Computed values

1. fcc Ir (Fm3̄m): RPBE volume 14.7 Å^3/atom [experiment: volume = 14.15 Å³/atom (diffraction)]
2. Mn₃Pt (Pm3̄m): LDA (remark: not the ground state) spin polarization near the Fermi level 15.84 %, largest single-site spin moment (m_max) 0.588 μB [experiment: ordered moment = 3 μB (for Mn, give or take 0.3, at 77 K, by neutron diffraction, on a powder)]
3. Pt₂TaSi (Pmc2₁): PBE volume 15.9 Å^3/atom
4. Sr₂HfSnO₆ (C2/m), +1% biaxial strain in the (001) plane: HSE06@PBE computed band-gap energy 5.45 eV
5. Cd₃BeS₂Se₂ (Cmm2): PBEsol θ_D from elastic constants 245.2 K
6. 21R-SiC, +1.5% uniaxial strain along [1-100]: SevenNet-l3i5 (machine-learned potential) volume 10.6 Å^3/atom [experiment: unstrained SiC (P3m1): volume = 10.33 Å³/atom (diffraction)]
7. HoPtSb (F4̄3m): PBEsol near-Fermi-level density of states (DOS, window half-width ≈ 0.2 eV) 2.111 states/eV per atom, ⟨v_F⟩ 0.857 10⁵ m/s, spin polarization near the Fermi level -89.36 %, largest single-site spin moment (m_max) 3.645 μB
8. Mg2ZnO3 (P-3m1), -1% uniaxial strain along [0001]: rigid-ion Morse (force field) lowest zone-center optical phonon frequency (negative if imaginary) 161.0 cm^-1
9. TiPtSe₄ (P2/m), at 2 GPa: PBE+D3(BJ) (remark: doubtful) near-Fermi-level density of states (DOS, window half-width ≈ 0.2 eV) 0.282 states/eV per atom
10. CuBiNb₂O₆ (Pmm2): PBE volume 12.7 Å^3/atom
11. simple cubic As: optB88-vdW volume 21.6 Å^3/atom [experiment: As (R-3m): volume = 21.52 Å³/atom (299 K, diffraction)]
12. Ca₂PbSnF₈ (P4mm): PBE+D3 (remark: doubtful: it includes the strain energy of another functional's geometry) E_form -3.02 eV atom⁻¹